Computed values

Calculations on BaSi in Cmcm with PBEsol yield a lattice constant a of 4.961 Å, a lattice parameter b of 11.96 Å, a c lattice constant of 4.092 Å, a calculated density of 4.525 g/cm³, a mean nearest-neighbor separation of 2.919 Å and a separation of the closest pair of atoms of 2.470 Å. In experiments on it, a = 5.028, b = 11.929, c = 4.131 Å (diffraction, on the paper's own axes) and the density is 4.433 g/cm³ (X-ray).
Calculations on Zn substituting for Li (site 2 of 2) in Li2CdSiGe2 in R3m (1 in 8) with PBE yield a lattice constant a of 4.378 Å, a c lattice constant of 21.21 Å, a mean dopant–neighbour distance over the 10 closest atoms of 2.954 Å and a lattice volume change on a per-atom basis of 1.258 %.
Calculations on a sheet of GeSe2 in P-3m1 (2L) with LDA (VWN) yield a computed E_gap of 0.00 eV. In experiments on bulk GeSe2 (amorphous), the optical gap is 2.18 eV (298 K, Tauc gap).
With r2SCAN, we obtain for Sn2AuCu2Mn3 in Pm an electronic DOS in a window of about ±0.4 eV centered on the Fermi energy of 0.541 states/eV per atom, a spin polarization ratio near the Fermi energy of -40.40 % and a maximum spin magnetic moment on a single atom of 3.745 μB.
Calculations on Sn2CuNi3 in P-6m2 with PBE yield an E_f of -0.05 eV per atom.
Calculations on nitrogen-site carbon (site 1 of 8) in Ge3Si3N8 in Pm (12.5% C doping) with SCAN (remark: doubtful) yield a total spin moment per cell of 0.111 μB and a maximum spin magnetic moment on a single atom of 0.059 μB.
Calculations on the (100) MoWGe2Si2 surface in C2/m (d_slab = 12.0 Å) with PBEsol yield a mean nearest-neighbor separation of 2.591 Å, a separation of the film's two opposite outermost atomic planes of 10.80 Å and a separation of the closest pair of atoms of 2.503 Å.
Calculations on In4SeS3 in R3m with PBE+D3(BJ) yield a K0 of 29 GPa.
Calculations on ZrHfGeSi3N8 in Pm with optB88-vdW (remark: doubtful) yield a reciprocal of the direction-averaged inverse hole effective mass of 1.446 mₑ.
Calculations on a (100) slab of low cristobalite (SiO2) (d_slab = 7.6 Å) with BKS (force field) yield a surface formation energy of 1.82 J m-2. In experiments on SiO2 (amorphous), the mean surface energy is 0.26 J/m² (siloxane (Si-O-Si) surface).
With PBE, we obtain for iodine-site tellurium (site 1 of 2) in Sc8P3I3 in P-1 (1 of 6 replaced) an electronic DOS in a window of about ±0.4 eV centered on the Fermi energy of 0.780 states/eV per atom.
With PBE, we obtain for neutral antisite magnesium on the cadmium sublattice in Sn2CdMgO6 in R3 (40-atom cell, μi = μi(pure element)) a ΔEf of -3.11 eV.
With PBE, we obtain for Al4AgCo in R-3m a lattice constant a of 4.141 Å, a c lattice constant of 20.67 Å, a calculated density of 4.458 g/cm³, a mean nearest-neighbor separation of 2.438 Å and a separation of the closest pair of atoms of 2.347 Å.
With PBE, we obtain for the (100) surface of Zr3Ga2 in P4/mbm (7.3 Å film) (remark: doubtful: it includes the strain energy of another functional's geometry) a surface formation energy of 2.06 J m-2.
With PBE, we obtain for MoVN2 in P-6m2 an atomic volume of 9.4 Å³ per atom.
Calculations on the neutral copper interstitial in ZrHfO4 in P-4m2 (calculated in a cell of 24 atoms) with LDA (remark: doubtful) yield a total spin moment per cell of 0.054 μB and a maximum spin magnetic moment on a single atom of 0.005 μB.